Simulation summary

Task: estimate the HSE06 result for Ti2Se (P63/mmc) (on the lattice of Ti2S).
Answer: theoretical energy band gap 0.00 eV

Task: estimate the PBEsol+D3(BJ) result for beta-gallium(II) selenide (P63/mmc).
Answer: theoretical energy band gap 0.80 eV
As measured, it has a band gap of 2.01 eV (295 K, photoluminescence peak).

Task: estimate the r²SCAN result for Y2ZnIn (P4/mmm) (+1.2% uniaxial strain along [001]).
Answer: theoretical energy band gap 0.00 eV

Q: What does PBEsol+DMFT give for PtTiGa (P63/mmc)?
A: The theoretical energy band gap is 0.00 eV.

Task: estimate the DD-r²SCANH+SOC result for BaLaCl5 (C2/c).
Answer: theoretical energy band gap 6.95 eV

Q: What does HSE06 give for Mg2Sc2Ni (Fmmm)?
A: The theoretical energy band gap is 0.00 eV.

Task: estimate the HSE06 result for aluminum monoxycarbide (R-3m) (+3% biaxial strain parallel to (11-20), zero out-of-plane strain).
Answer: theoretical energy band gap 1.38 eV

Task: estimate the HSEsol result for GaLu3Zn2 (P4/mmm) (in the unit cell of Y3Zn2Ga).
Answer: theoretical energy band gap 0.00 eV

Task: estimate the PBEsol0 result for Br5FrNa4 (Immm).
Answer: theoretical energy band gap 5.36 eV

Q: What does WC give for MoRu5 (P-62m)?
A: The theoretical energy band gap is 0.00 eV.

Task: estimate the PBEsol0 result for F6LiTlZr (P312).
Answer: theoretical energy band gap 7.53 eV

Q: What does SG4 give for F5K2Sc (P4/mmm)?
A: The theoretical energy band gap is 6.49 eV.

Task: estimate the WC result for BaSi3Zn (I-4m2) (in the unit cell of BaZnAl3).
Answer: theoretical energy band gap 0.00 eV

Task: estimate the HSE03 result for HfSSe (P3m1).
Answer: theoretical energy band gap 1.27 eV

Task: estimate the HSE06 result for 3R-cuprous aluminate.
Answer: theoretical energy band gap 3.49 eV

Q: What does rev-vdW-DF2 give for NbMoSe3Te (P3m1)?
A: The theoretical energy band gap is 0.00 eV.

Q: What does DD-RSH-CAM give for tellurium trioxide (R-3c)?
A: The theoretical energy band gap is 3.92 eV.
In the lab, TeO3 (R-3c) shows an optical gap of 3.1 eV (at an unstated temperature, by diffuse reflectance).

Task: estimate the HSE06 result for Ba2Ca3Ge (R-3m).
Answer: theoretical energy band gap 0.00 eV

Q: What does optB88-vdW give for AlCoRu (Cmcm) ((001) in-plane biaxial strain of -1.6%)?
A: The theoretical energy band gap is 0.00 eV.

Q: What does MS-PBEl give for YHfAg (P21/m)?
A: The theoretical energy band gap is 0.00 eV.

Q: What does HSE06 give for Li2Na2ZrS3Se (P1)?
A: The theoretical energy band gap is 3.38 eV.

Task: estimate the HSE06 result for Ag2SeSnTe2 (Cmc21).
Answer: theoretical energy band gap 0.60 eV

Q: What does HSE06 give for AlN3Y2 (Immm)?
A: The theoretical energy band gap is 1.62 eV.

Task: estimate the LDA result for LaPPt3 (P4mm).
Answer: theoretical energy band gap 0.00 eV
Experiment gives LaPPt3 (antiperovskite-based tetragonal, P4/nmm) a band gap of 0 eV (a metal, no gap).